Crystal & Space group & System & Functional & Remark & Result & measured \\
\hline
LiC & Immm & -2.4% biaxial strain in the (001) plane & DFT (PBEsol) & - & lowest optical phonon at the zone centre (negative if imaginary) 275.4 cm⁻¹; mean electronic relative permittivity 3.492; long-wavelength refractive index (mean over directions) 1.869 & - \\
HfN & P6$_{3}$/mmc, #194 & - & LAK & doubtful & mean Fermi velocity 5.205 10⁵ m/s & - \\
TlInSe$_{2}$ & I4/mcm, #140 & biaxial ε$_{∥}$ = -0.75%, (001) plane & DFT-LDA & - & calculated band gap 0.00 eV & unstrained TlInSe2 (I4/mcm): band gap 1.22 eV (single crystal, 300 K, indirect) \\
AuCrTe2 & P-3m1 & - & DFT (PBE) & not the ground state & density of states within about 0.2 eV of the Fermi level 0.354 states/eV per atom; mean Fermi velocity 5.222 10⁵ m/s; spin polarisation near the Fermi level 29.66 %; largest spin moment on one atom 3.220 μB & - \\
Co$_{3}$FeB$_{2}$ & Fmm2, #42 & - & SevenNet-l3i5 (machine-learned potential) & - & shear modulus (Hill average) 101.7 GPa; Young's modulus (Hill average) 267.3 GPa & - \\
BiI & P6$_{3}$/mmc, #194 & - & vdW-DF-cx & doubtful: it includes the strain energy of another functional's geometry & formation energy 0.25 eV per atom & BiI (C2/m): formation enthalpy -13.33 kcal/mol, or -0.289 eV/atom (298 K) \\
cubic DyRh3C (dysprosium rhodium carbide) & No. 221 & - & revPBE+U & - & net magnetic moment 1.00 μB per atom & - \\
AlYN$_{2}$ & R-3m, #166 & - & DFT (PBEsol) & - & mean electron effective mass 0.31 electron masses & - \\
ZrAl$_{2}$BaO$_{6}$ & P4/mmm, #123 & at 10 GPa & DFT (PBE) & - & calculated band gap 1.78 eV & - \\
tetragonal ZrO$_{2}$ & - & - & DFT-LDA & - & volume 10.8 Å³ per atom & volume 11.13 Å³/atom (diffraction) \\
TaAlO$_{4}$ & Pbcn, #60 & biaxial ε$_{∥}$ = +0.8%, (010) plane & DFT (PBEsol) & - & energy relative to the unstrained cell 1.786 meV/atom; mean in-plane stress, positive in tension 3.508 GPa & - \\
Ru$_{6}$Ge$_{2}$Si & P-6, #174 & biaxial ε$_{∥}$ = -0.5%, (0001) plane & DFT (PBEsol) & - & volume 13.8 Å³ per atom & - \\
Hf$_{8}$C$_{5}$ & R-3m, #166 & - & r2SCAN meta-GGA & - & lattice constant a 6.543 Å; lattice constant c 15.95 Å; density 12.53 g/cm³; mean distance to the nearest neighbour 2.267 Å; shortest distance from C to its first shell of neighbours 2.258 Å; longest distance from C to its first shell of neighbours 2.313 Å & - \\
Al$_{3}$P$_{2}$As & Pmm2, #25 & under +1.2% shear between [001] and [100] & GFN1-xTB (tight binding) & - & energy relative to the unstrained cell 0.441 meV/atom; shear stress 0.549 GPa & - \\
NiSn$_{2}$B$_{2}$O$_{6}$ & P2$_{1}$/c, #14 & - & PBE+U & - & volume 13.2 Å³ per atom & - \\
WSe$_{2}$ & - & 2D sheet, biaxially strained in plane by +0.5% & DFT (PBEsol) & - & calculated smallest direct gap 1.625 eV & - \\
Zr$_{2}$LaNaO$_{6}$ & Pmma, #51 & Pmma ordered phase, 67% dissimilar pairs & r2SCAN meta-GGA & - & formation energy -3.52 eV per atom & - \\
GaIn$_{2}$P$_{2}$As & Imm2, #44 & - & DFT-LDA & - & mean electron effective mass 0.04 electron masses & - \\
YCI & - & 2D sheet, uniaxially strained by +1.5% along a shortest lattice vector & DFT (PBEsol) & - & lattice constant a 3.893 Å; lattice constant b 7.154 Å; mean distance to the nearest neighbour 2.240 Å; height between the outermost atoms 6.880 Å; shortest distance from C to its first shell of neighbours 1.326 Å; longest distance from C to its first shell of neighbours 1.326 Å & - \\
CdCl$_{2}$ & - & 2D sheet, biaxially strained in plane by +0.8% & DFT (PBE) & without LO-TO splitting & highest zone-center phonon frequency 223 cm⁻¹ & - \\
PbBeSTe & R3m, #160 & -2.4% uniaxial deformation along [11-20] & rev-vdW-DF2 & - & lattice constant a 3.442 Å; lattice constant c 27.55 Å; density 6.773 g/cm³; mean distance to the nearest neighbour 2.366 Å; shortest distance from Pb to its first shell of neighbours 2.816 Å; longest distance from Pb to its first shell of neighbours 2.816 Å & - \\
Ti$_{2}$CO$_{2}$ & I-4m2, #119 & - & DFT-LDA & - & volume 11.8 Å³ per atom & - \\
AgCoCa$_{2}$ & P4/mmm, #123 & - & revPBE & - & calculated band gap 0.00 eV & - \\
CuCa$_{2}$O$_{3}$ & Immm, #71 & - & MACE-MPA-0 (machine-learned potential) & - & volume 12.9 Å³ per atom & volume 12.56 Å³/atom (diffraction) \\
orthorhombic tridymite (SiO$_{2}$) & C222$_{1}$, #20 & +2% strain along [010], no Poisson relaxation & DFT (PBE) & - & mean distance to the nearest neighbour 1.621 Å; shortest distance from Si to its first shell of neighbours 1.617 Å; longest distance from Si to its first shell of neighbours 1.627 Å & - \\
WTiN$_{2}$ & P3m1, #156 & - & DFT (PBEsol) & - & density of states within about 0.2 eV of the Fermi level 0.236 states/eV per atom; mean Fermi velocity 2.581 10⁵ m/s & - \\
CdHgSe$_{2}$ & P3m1, #156 & - & DFT (PBE) & - & elastic constant C44 11.66 GPa; Poisson's ratio (Hill average) 0.358; longitudinal speed of sound in a polycrystal 3.113 km/s; transverse speed of sound in a polycrystal 1.463 km/s; elastic Debye temperature 156.8 K & - \\
Mo$_{2}$S$_{3}$Te & P3m1, #156 & - & PBE+D3(BJ) & - & formation energy -0.78 eV per atom & - \\
Sn$_{2}$PdAu & P-31m, #162 & - & DFT (PBEsol) & doubtful & density of states within about 0.4 eV of the Fermi level 0.361 states/eV per atom & - \\
tetragonal LaOBiS$_{2}$ & - & +0.75% uniaxial deformation along [110] & PET-MAD-S 1.6+D3(BJ) (machine-learned potential) & without LO-TO splitting & highest zone-center phonon frequency 496 cm⁻¹ & - \\
Hf$_{3}$CN$_{2}$ & C2/m, #12 & C2/m ordered phase, 44% dissimilar pairs & DFT (PBEsol) & - & density of states within about 0.4 eV of the Fermi level 0.246 states/eV per atom; energy relative to the C2/m order with 50% unlike pairs -0.574 meV/atom & - \\
PtCa & P2$_{1}$3, #198 & - & DFT (PBEsol) & - & formation energy -0.62 eV per atom & - \\